{"formula": "Ag3Pd5", "sg": "Cmmm", "case": "uniaxial strain ∥ [010]: +1.6%", "xc": "HISS", "average volume per atom [Å³/atom]": 16.0}
{"formula": "AlZrHf2", "sg": "P4/mmm", "xc": "MACE-MPA-0 (machine-learned potential)", "average volume per atom [Å³/atom]": 20.6}
{"formula": "TaTi2Ge", "sg": "Fm-3m", "xc": "MS-B86bl", "average volume per atom [Å³/atom]": 16.1}
{"formula": "MgIn2Se4", "sg": "Fd-3m", "xc": "DFT-HSE06", "average volume per atom [Å³/atom]": 25.9}
{"formula": "Si2N2O (disilicon dinitride oxide)", "sg": "Cmc2_1", "case": "ε_biax = -1.6% in the (100) plane", "xc": "DFT-PBEsol", "average volume per atom [Å³/atom]": 11.7, "experiment": "unstrained Si2N2O (Cmc21): volume = 11.81 Å³/atom (diffraction)"}
{"formula": "β-NaFeO2-type magnesium silicon nitride", "case": "uniaxial strain ∥ [100]: +2.4%", "xc": "MACE-MPA-0 (machine-learned potential)", "average volume per atom [Å³/atom]": 11.0}
{"formula": "CdZnPb2Sb4", "sg": "I-4", "xc": "DFT (LDA)", "average volume per atom [Å³/atom]": 32.6}
{"formula": "CdPb3S4", "sg": "R3m", "case": "at 0.5 GPa", "xc": "optB86b-vdW", "average volume per atom [Å³/atom]": 31.2}